DFT results

Ag (space group Fm-3m), at 4.5 GPa by DFT-PBE => mean Fermi velocity ⟨vF⟩ 14.35 10⁵ m/s, direction-averaged Drude plasma frequency 9.380 eV, bulk resistivity × MFP, directional mean 8.162 10⁻¹⁶ Ω m² [measured: Ag (Fm-3m) at ambient pressure: plasma energy = 9.1 eV (Drude, interband term separate)]
NaCl-type zinc(II) selenide by DFT-PBEsol => mean Fermi velocity ⟨vF⟩ 5.150 10⁵ m/s, energy relative to zinc blende 257.3 meV per atom
B2 ZrRu, biaxially strained by +1.5% in the (001) plane by DFT-PBE (remark: doubtful) => mean Fermi velocity ⟨vF⟩ 5.665 10⁵ m/s
cubic rhenium trioxide (space group Pm-3m) by SCAN => mean Fermi velocity ⟨vF⟩ 8.892 10⁵ m/s, direction-averaged Drude plasma frequency 5.865 eV, bulk resistivity × MFP, directional mean 13.00 10⁻¹⁶ Ω m² [measured: plasma energy = 5.5 eV]
trinickel silicide (Ni3Si) (space group Pm-3m) by DFT-PBEsol => mean Fermi velocity ⟨vF⟩ 1.664 10⁵ m/s, direction-averaged Drude plasma frequency 1.829 eV, bulk resistivity × MFP, directional mean 24.65 10⁻¹⁶ Ω m²
TiNbMoAl (space group F-43m), on the lattice of TiNbMoRu by revPBE => mean Fermi velocity ⟨vF⟩ 2.471 10⁵ m/s
L12 PdCu3 (space group Pm-3m), biaxially strained by -0.8% in the (001) plane by DFT-r2SCAN (remark: doubtful) => mean Fermi velocity ⟨vF⟩ 7.358 10⁵ m/s
Ag2 Au1 Sn1 (space group P3m1) by DFT (LDA) (remark: doubtful) => mean Fermi velocity ⟨vF⟩ 12.36 10⁵ m/s
ε-TiH2 (space group I4/mmm) by AM05 (remark: doubtful) => mean Fermi velocity ⟨vF⟩ 2.411 10⁵ m/s
Ir1 Sn2 (space group Fm-3m) by WC (remark: doubtful) => mean Fermi velocity ⟨vF⟩ 7.546 10⁵ m/s
CsCl-type PdCu by DFT-PBE => mean Fermi velocity ⟨vF⟩ 3.775 10⁵ m/s
TaNbC (space group P3m1) by DFT-r2SCAN (remark: doubtful) => mean Fermi velocity ⟨vF⟩ 3.758 10⁵ m/s